formula	space group	case	observed	functional	cell volume per atom [Å^3/atom]
CaFe2O4-type NaCr<sub>2</sub>O<sub>4</sub>	-	-	-	r2SCAN+U+rVV10	9.7
CuMn<sub>2</sub>B<sub>3</sub>O<sub>12</sub>	#5	-	-	GGA-PBE	15.0
LaRuSi	#129	-	volume = 20.92 Å³/atom (diffraction)	rev-vdW-DF2	21.1
YbLu<sub>2</sub>F<sub>8</sub>	#8	-	-	HSE	12.8
LiTa(BO<sub>3</sub>)<sub>2</sub>	#148	-	-	r²SCAN	9.8
Li<sub>6</sub>Mn<sub>5</sub>O<sub>12</sub>	#12	-	-	r2SCAN+U	9.5
NaCaBi	#216	-	-	r²SCAN	34.9
Rb<sub>2</sub>SnBr<sub>4</sub>	#64	-	-	r2SCAN+rVV10	39.2
BaNiFeF<sub>7</sub>	#74	-	-	GGA-PBE	16.2
chromium(IV) oxide	#63	-	CrO2 (P42/mnm): volume = 9.50 Å³/atom (diffraction)	r2SCAN+U	11.1
Y<sub>2</sub>VO<sub>4</sub>(PO<sub>4</sub>)	#119	-	-	r2SCAN+U	12.7
GdMn<sub>4</sub>Al<sub>8</sub>	#139	-	-	r²SCAN	15.7
TlFe(SeO<sub>4</sub>)<sub>2</sub>	#164	-	-	r²SCAN	16.5
K2PbSnTe4	I-42m	-	-	r²SCAN	36.9
CoNi<sub>3</sub>Al<sub>3</sub>Si	#1	-	-	r²SCAN	11.6
ClO2F	Cm	-	-	r2SCAN+rVV10	15.9
uranium monosilicide	#74	-	-	r²SCAN	18.3
rutile FeF2	P42/mnm	-	volume = 12.17 Å³/atom (diffraction)	GGA-PBE	12.5
Ti<sub>2</sub>SnB	#166	-	-	BEEF-vdW	15.4
Cs<sub>2</sub>InSbBr<sub>6</sub>	#225	-	-	r²SCAN	39.7
ZrMoPd<sub>6</sub>	#141	-	-	r²SCAN	15.4
CsLaYCl<sub>7</sub>	#63	-	-	r2SCAN+rVV10	28.5
SrAgSF	#129	-	-	r2SCAN+rVV10	18.5
BaNiSiO<sub>4</sub>	#33	-	-	r2SCAN+U	14.4
CaBiO<sub>2</sub>Cl	#63	-	-	HSE06+D3	17.6
HoBi<sub>2</sub>O<sub>4</sub>Br	#123	-	volume = 17.10 Å³/atom (diffraction)	r2SCAN+rVV10	17.0
Zn<sub>2</sub>NiF<sub>6</sub>	#162	-	-	r2SCAN+rVV10	10.9
CaAgUCl6	P-3	-	-	r2SCAN+rVV10	22.7
RbAg2F7	C2/c	no spin	-	r²SCAN	16.5
Li<sub>3</sub>V<sub>2</sub>O<sub>5</sub>	#1	-	-	r2SCAN+U	8.6
K<sub>2</sub>CdSnS<sub>4</sub>	#121	-	-	HSEsol	24.8
Li<sub>2</sub>BeGeO<sub>4</sub>	#7	-	-	r2SCAN+rVV10	9.2